IrNiSi [F-43m] by DFT-LDA => DOS within ~0.4 eV of E$_F$ 0.417 states/eV per atom
RaFeTeO$_6$ [P312], neutral interstitial F, 27 atoms per supercell, pure elements as reference by r2SCAN meta-GGA => E$_{form}$ -1.48 eV
HfZrTi2Se8, Br substituting for Se (next to 2 Ti and 1 Zr) in a sheet, 1 in 32 by DFT (PBEsol) => E$_{vac}$ − E$_F$ 5.24 eV
Ta13W3 [Amm2], neutral O interstitial, 32-atom cell by r2SCAN meta-GGA => largest displacement magnitude among host-lattice atoms 0.352 angstrom
RhPtNi$_2$ [P4mm], (110) face, 5.7 Å slab by vdW-DF2 => DOS within ~0.2 eV of E$_F$ 1.794 states/eV per atom, degree of spin polarisation around E$_F$ -17.56 %, largest local spin magnetic moment μ$_{spin}$ 0.635 μB
LaY$_4$Al$_2$, thin film exposing the (11-20) face, film thickness ~8 Å, plane indexed on the ordered lattice, Cd replacing the outermost Al atoms by DFT (PBEsol) => DOS within ~0.2 eV of E$_F$ 1.198 states/eV per atom
CdSnO3 [P21/m], Sb substituting for Sn, 1 in 6 by r2SCAN meta-GGA => computed largest eigenvalue gap in the neighborhood of the Fermi level 1.199 eV, computed HOMO-LUMO energy gap ΔE$_{HL}$ 0.000 eV [observed: undoped CdSnO3 (Pnma): band gap 3.0 eV (powder)]
wurtz-stannite Ag$_2$CdSiS$_4$, substitutional Zn impurity at the Cd site, substitution level 1/4 by HSE06 hybrid DFT (remark: doubtful: it includes the strain energy of another functional's geometry) => substitution energy -0.17 eV
InTaOBr$_4$ [C2], 2D form, number of layers: 4 by HSEsol+SOC => computed band-gap energy 1.48 eV
Nb$_3$Al$_2$C [P4$_1$32], (001) face, 5.3 Å slab by DFT (PBEsol) => surface energy per unit area 2.83 J/m²
Mg$_5$HfAu$_6$ [P-1], neutral Hf-on-Mg antisite defect (site 1 of 3), 24 atoms per supercell, pure elements as reference by HSE06 hybrid DFT (remark: doubtful: it includes the strain energy of another functional's geometry) => E$_{form}$ 0.61 eV
ScMnPb [P4/nmm] by r2SCAN meta-GGA => transverse elastic wave velocity in the polycrystal 2.377 km/s, elastic-constant Debye temperature T$_D$ 280.7 K